Computed values

NaMnF4 (space group P21/c) | MACE-MPA-0 (machine-learned potential) | volume 13.8 Å³ per atom; vs measured: volume 12.81 Å³/atom (diffraction)
orthorhombic Ni6CuAu5 (space group No. 25) | PBE (remark: doubtful) | spin polarisation near the Fermi level -38.63 %
YAgF4 (space group R-3m) | PBE | volume 15.2 Å³ per atom
rhombohedral MgZn2S3 (space group No. 160), indium-on-zinc substitution (In_Zn) (site 3 of 4), 1 of 16 replaced | PBE | lattice constant a 3.932 Å | lattice constant c 57.91 Å | mean distance from the doped site to its 4 nearest neighbours 2.614 Å | change in volume per atom 1.943 %